Simulation summary

When tetragonal SrTiO3 (-3% biaxial strain in the (001) plane) is calculated with DFT (PBE) (remark: without LO-TO splitting), the top zone-centre optical mode is 828 cm^-1. Experiment gives unstrained SrTiO3 (cubic perovskite, Pm-3m) a highest zone-centre phonon of 544 cm⁻¹ (single crystal, 300 K, infrared ellipsometry).

When wurtzite InSb (+3% biaxial strain in the (11-20) plane) is calculated with PET-OMat-S (machine-learned potential) (remark: without LO-TO splitting), the top zone-centre optical mode is 156 cm^-1. Experimentally, unstrained InSb (zinc blende, F-43m) has a highest zone-centre phonon of 180 cm⁻¹ (Raman spectroscopy).